Calculated properties

- orthorhombic FeSe2: PET-OMAD-S (machine-learned potential) mean atomic volume 15.9 A^3/atom [measured: volume = 16.61 Å³/atom (diffraction)]
- tetragonal CaC2, +1.5% axial strain in the [110] direction: PET-OMAD-S (machine-learned potential) mean atomic volume 15.6 A^3/atom [measured: unstrained CaC2 (P-1): volume = 16.32 Å³/atom (diffraction)]
- hcp Re (P63/mmc): GGA-PBE mean atomic volume 14.8 A^3/atom [measured: volume = 14.71 Å³/atom (diffraction)]
- alpha-quartz SiO2: GGA-PBEsol mean atomic volume 12.9 A^3/atom [measured: volume = 12.55 Å³/atom (diffraction)]
- zinc-blende CdSe (F-43m), -0.8% uniaxial strain along [001]: LDA mean atomic volume 27.7 A^3/atom [measured: unstrained CdSe (P63mc): volume = 28.05 Å³/atom (diffraction)]
- NaLi2Sb (#225), under 7.5 GPa: PET-MAD-S 1.6+D3(BJ) (machine-learned potential) mean atomic volume 15.9 A^3/atom
- Cu2Ge (#129): PET-OMAD-S (machine-learned potential) mean atomic volume 13.3 A^3/atom
- NaTlSe2 (#166): GGA-PBEsol mean atomic volume 25.0 A^3/atom
- HfZrC2 (#123): r²SCAN mean atomic volume 12.8 A^3/atom
- zinc-blende ZnS (F-43m): WC mean atomic volume 19.2 A^3/atom [measured: volume = 19.78 Å³/atom (diffraction)]
- NaSbF6 (#225), under 10 GPa: PET-OMat-S (machine-learned potential) mean atomic volume 15.3 A^3/atom [measured: NaSbF6 (Fm-3m) at ambient pressure: volume = 17.13 Å³/atom (diffraction)]
- CaMg2Sb2 (#164), (0001) plane strained biaxially by -1%: LDA mean atomic volume 26.8 A^3/atom [measured: unstrained CaMg2Sb2 (P-3m1): volume = 28.51 Å³/atom (diffraction)]
- wurtzite BN: AM05 mean atomic volume 5.9 A^3/atom [measured: BN (F-43m): volume = 5.91 Å³/atom (diffraction)]
- SbGaP2 (#160): PET-OMat-S (machine-learned potential) mean atomic volume 26.8 A^3/atom
- Ba2N (#166): MACE-MPA-0 (machine-learned potential) mean atomic volume 35.9 A^3/atom [measured: volume = 35.03 Å³/atom (293 K, diffraction)]
- Ca3NSb (Pm-3m), -3% biaxial strain in the (111) plane: GGA-PBEsol mean atomic volume 21.2 A^3/atom [measured: unstrained Ca3NSb (Pm-3m): volume = 22.87 Å³/atom (diffraction)]
- TiSi2C3 (I-4m2), +3% biaxial strain in the (001) plane: PET-OMat-S (machine-learned potential) mean atomic volume 11.8 A^3/atom
- Ag2InGe (#123): r²SCAN mean atomic volume 19.2 A^3/atom
- antifluorite Rb2Se, (001) plane strained biaxially by -1.5%: r²SCAN mean atomic volume 42.7 A^3/atom [measured: unstrained Rb2Se (Fm-3m): volume = 42.97 Å³/atom (diffraction)]
- zinc-blende GaP (#216): LDA mean atomic volume 19.6 A^3/atom [measured: volume = 20.24 Å³/atom (diffraction)]
- LaB6 (#221): GGA-PBE mean atomic volume 10.2 A^3/atom [measured: volume = 10.26 Å³/atom (diffraction)]
- rock-salt TiC (#225): GGA-PBEsol mean atomic volume 9.9 A^3/atom [measured: volume = 10.13 Å³/atom (diffraction)]
- Zn2SSe (P-4m2), -1% biaxial strain in the (001) plane: Stillinger-Weber (force field) mean atomic volume 21.3 A^3/atom
- γ-CuBr (#216), under 1 GPa: r²SCAN mean atomic volume 22.5 A^3/atom [measured: CuBr (F-43m) at ambient pressure: volume = 23.09 Å³/atom (diffraction)]
- L12 ScPt3, +4.5% axial strain in the [001] direction: r²SCAN mean atomic volume 16.0 A^3/atom [measured: unstrained ScPt3 (Pm-3m): volume = 15.45 Å³/atom (diffraction)]
- zinc-blende AlAs, -0.5% axial strain in the [111] direction: PET-OMat-S (machine-learned potential) mean atomic volume 23.5 A^3/atom [measured: unstrained AlAs (F-43m): volume = 22.67 Å³/atom (diffraction)]
- InTe (Fm-3m), at 6 GPa: GGA-PBEsol mean atomic volume 26.5 A^3/atom [measured: InTe (Fm-3m) at ambient pressure: volume = 29.22 Å³/atom (diffraction)]
- SrGaSnH (P3m1), +4.5% uniaxial strain along [0001]: PET-OMat-S (machine-learned potential) mean atomic volume 23.1 A^3/atom [measured: unstrained SrGaSnH (P3m1): volume = 22.59 Å³/atom (diffraction)]
- zinc-blende SnGe, (001) plane strained biaxially by +0.8%: MACE-MPA-0 (machine-learned potential) mean atomic volume 28.7 A^3/atom
- Zn2STe (P3m1), at 0.5 GPa: Stillinger-Weber (force field) mean atomic volume 24.1 A^3/atom
- Ga3Ni2 (#164): SevenNet-l3i5 (machine-learned potential) mean atomic volume 14.1 A^3/atom [measured: volume = 13.89 Å³/atom (diffraction)]
- AlB2-type ZrB2 (P6/mmm), -0.5% biaxial strain in the (10-10) plane: GGA-PBEsol mean atomic volume 10.0 A^3/atom [measured: unstrained ZrB2 (P6/mmm): volume = 10.18 Å³/atom (diffraction)]